Formula, Space group, Case, Functional, Remark, Result, experiment
Sr2AlGeAs, P-1, -, HSE06 hybrid DFT, -, theoretical widest gap near the Fermi level 0.607 eV; theoretical gap between filled and empty levels 0.607 eV, -
Ba2CaAl2P4, No. 2, "lutetium on the calcium site (LuCa), 1 of 4 replaced", HSE06 hybrid DFT, -, theoretical widest gap near the Fermi level 0.771 eV; theoretical gap between filled and empty levels 0.000 eV, -
Lu2Si2O7, No. 12, "indium on the silicon site (InSi), 1 of 8 replaced", M06-SX, -, theoretical widest gap near the Fermi level 3.692 eV; theoretical gap between filled and empty levels 2.397 eV; net spin moment of the cell 1 μB; largest spin moment on one atom 0.721 μB, "undoped Lu2Si2O7 (C2/m): optical gap = 7.15 eV (10 K, exciton peak in synchrotron VUV luminescence excitation)"
Ga4Al2N5P, No. 146, "neutral nitrogen monovacancy (VN) (site 1 of 3), 24-atom supercell", DFT (PBEsol), -, theoretical widest gap near the Fermi level 1.018 eV; theoretical gap between filled and empty levels 0.160 eV, -
K2Na2SeTe, No. 99, -, DD-RSH-CAM+SOC, -, theoretical widest gap near the Fermi level 3.377 eV; theoretical gap between filled and empty levels 3.377 eV, -
Sr2H3NO6, P-62m, "P substituting for N, 16.7% P", sX-LDA, -, theoretical widest gap near the Fermi level 4.885 eV; theoretical gap between filled and empty levels 4.885 eV, -
LiPbBr3, No. 11, -, HSE06 hybrid DFT, -, theoretical widest gap near the Fermi level 3.879 eV; theoretical gap between filled and empty levels 3.879 eV, -
3R β-CuCNS, -, -, HISS, -, theoretical widest gap near the Fermi level 4.060 eV; theoretical gap between filled and empty levels 4.060 eV, "band gap = 3.6 eV (beta, hexagonal (rhombohedral), powder, UV-visible absorption)"
La2MoO6, No. 142, "ruthenium on the molybdenum site (RuMo), 1 of 4 replaced", HSE06 hybrid DFT, -, theoretical widest gap near the Fermi level 2.322 eV; theoretical gap between filled and empty levels 2.322 eV; net spin moment of the cell 2 μB; largest spin moment on one atom 1.159 μB, "La2MoO6 (I41/acd): optical gap = 3.65 eV (at an unstated temperature, by reflection spectroscopy, on a powder)"
NaO2Br, No. 14, "neutral oxygen monovacancy (VO) (4-fold site), 32-atom supercell", DD-r2SCANH, -, theoretical widest gap near the Fermi level 5.034 eV; theoretical gap between filled and empty levels 5.034 eV, -
NaBa4CuC2O10, No. 121, -, GW (G0W0@r2SCAN), -, theoretical widest gap near the Fermi level 3.492 eV; theoretical gap between filled and empty levels 3.492 eV, -
Bi2InS4I, No. 12, "arsenic on the sulfur site (AsS) (next to 1 Bi and 2 In), 1 of 24 replaced", HSE06 hybrid DFT, -, theoretical widest gap near the Fermi level 1.010 eV; theoretical gap between filled and empty levels 0.668 eV; net spin moment of the cell 1 μB; largest spin moment on one atom 0.297 μB, -
Ta2O5, No. 59, -, HSE06 hybrid DFT, -, theoretical widest gap near the Fermi level 3.876 eV; theoretical gap between filled and empty levels 3.876 eV, "Ta2O5 (Amm2): band gap = 4.0 eV (powder, diffuse reflectance)"
Pb2CoTeO6, No. 12, "nickel on the cobalt site (NiCo), 1 of 4 replaced", HSE06 hybrid DFT, -, theoretical widest gap near the Fermi level 3.028 eV; theoretical gap between filled and empty levels 3.028 eV; net spin moment of the cell 11 μB; largest spin moment on one atom 2.701 μB, -
KNaTa2O6, Amm2, "Ti substituting for Ta, 1 in 6", HISS, "doubtful: the run may have ended in a false, metastable or unconverged electronic or spin state", theoretical widest gap near the Fermi level 2.750 eV; theoretical gap between filled and empty levels 0.000 eV; largest spin moment on one atom 0.287 μB, -
CaMgSn, No. 129, -, r2SCANh, doubtful, theoretical widest gap near the Fermi level 0.446 eV; theoretical gap between filled and empty levels 0.446 eV, -